1. ZrIn3N4 (Pm-3m, No. 221): DFT (PBEsol) volume per atom 13 Å^3/atom
2. ordered Sc0.5In0.5N (P-4m2, No. 115), +2.4% strain applied along the [001] axis: PET-MAD-S 1.6 (machine-learned potential) volume per atom 15 Å^3/atom
3. InAl3As4 (P-43m): DFT-LDA volume per atom 23 Å^3/atom
4. zinc-blende BN: GW (G0W0@PBE) calculated electronic band gap 6.1 eV; vs expt.: band gap = 6.35 eV (cubic (c-BN))
5. Ti2CO (R-3m, No. 166): DFT (PBEsol) product of resistivity and electron mean free path, averaged over directions 8.402 10⁻¹⁶ Ω m², resistivity–mean free path product in the basal plane 6.568 10⁻¹⁶ Ω m², c-axis resistivity–mean free path product 19.02 10⁻¹⁶ Ω m², Poisson's ratio (Voigt–Reuss–Hill average) 0.247, v_L (polycrystal) 9.126 km s⁻¹, transverse wave speed c_T in a polycrystalline solid 5.288 km s⁻¹
6. 2H-SiC, at a pressure of 6 GPa: HSE03 calculated min. direct gap 4.886 eV; vs expt.: SiC (3C, F-43m) at ambient pressure: smallest direct gap = 6.0 eV (298 K)
7. zinc-blende BeSe: DFT (PBE) electron effective mass 0.35 m₀
8. TiRuAgGa (I-4m2, No. 119): PET-MAD-S 1.6 (machine-learned potential) volume per atom 15 Å^3/atom
9. Al2BAs3 (P3m1), +3.6% shear strain between [1-100] and [0001]: DFT (PBEsol) calculated min. direct gap 0.358 eV
10. In2AlAs3 (P-3m1, No. 164): DFT (PBEsol) density 6.306 g/cc, average nearest-neighbor distance ⟨d_NN⟩ 2.727 angstrom, unit-cell parameter a 3.916 angstrom, lattice constant c 9.545 angstrom, mean distance between the arsenic site and the 6 closest atoms 2.767 angstrom
11. wurtzite AlN, at a pressure of 10 GPa: DFT (PBEsol) unit-cell parameter a 3.071 angstrom, lattice constant c 4.897 angstrom, density 3.405 g/cc, average nearest-neighbor distance ⟨d_NN⟩ 1.863 angstrom, min. N–1NN distance 1.863 angstrom, maximum first-shell N–neighbour separation r_max 1.876 angstrom; vs expt.: AlN (2H, P63mc) at ambient pressure: density = 3.26 g/cm³; AlN (P63mc) at ambient pressure: a = 3.111, c = 4.978 Å
12. AgCu2Sb (P-6m2, No. 187): DFT (PBEsol) (remark: without LO-TO splitting) top zone-centre optical mode 257 cm^-1
13. fluorite-type ScH2: DFT (PBEsol) average DOS within approximately ±0.2 eV of the Fermi level 0.234 states/eV per atom, avg. Fermi velocity v_F 5.662 10⁵ m/s, stiffness matrix element C44 82.63 GPa
14. ordered Ge0.5Si0.5C (P-4m2, No. 115), (100) biaxial strain, ε = +2%: DFT (PBEsol) v_L (polycrystal) 9.303 km s⁻¹, transverse wave speed c_T in a polycrystalline solid 5.964 km s⁻¹, θ_D^el 865.1 K
15. ScYN2 (R3m, No. 160): DFT-LDA calculated electronic band gap 2.1 eV
16. Na3LiI4 (Pm-3m): DFT (PBEsol) K_0 18 GPa
17. Ga2PN (P-4m2, No. 115): r²SCAN+D4 mixing enthalpy with respect to F-43m GaP and F-43m GaN 253.1 meV per atom
18. In4Sb3P (P-43m): DFT (PBEsol) volume per atom 32 Å^3/atom
19. L12 NbRh3: DFT (PBE) stiffness matrix element C44 178.7 GPa, Poisson's ratio (Voigt–Reuss–Hill average) 0.255, v_L (polycrystal) 6.284 km s⁻¹, transverse wave speed c_T in a polycrystalline solid 3.602 km s⁻¹, θ_D^el 485.4 K
20. Pd (Fm-3m, No. 225), at a pressure of 15 GPa: DFT-LDA volume per atom 13 Å^3/atom; vs expt.: Pd (Fm-3m) at ambient pressure: volume = 14.75 Å³/atom (diffraction)
21. Ti3W3Al2 (R32): EAM (force field) K_0 180 GPa
22. rhombohedral Al4C3 (R-3m, No. 166), at a pressure of 16 GPa: hybrid DFT (HSE06) calculated min. direct gap 2.937 eV
23. LiZnPS4 (I-4, No. 82): DFT-LDA volume per atom 20 Å^3/atom; vs expt.: volume = 20.96 Å³/atom (diffraction)
24. hexagonal Na3Sb (P63/mmc), +2% biaxial strain in the (0001) plane, other dimensions held: PBE+D3(BJ) electron effective mass 0.06 m₀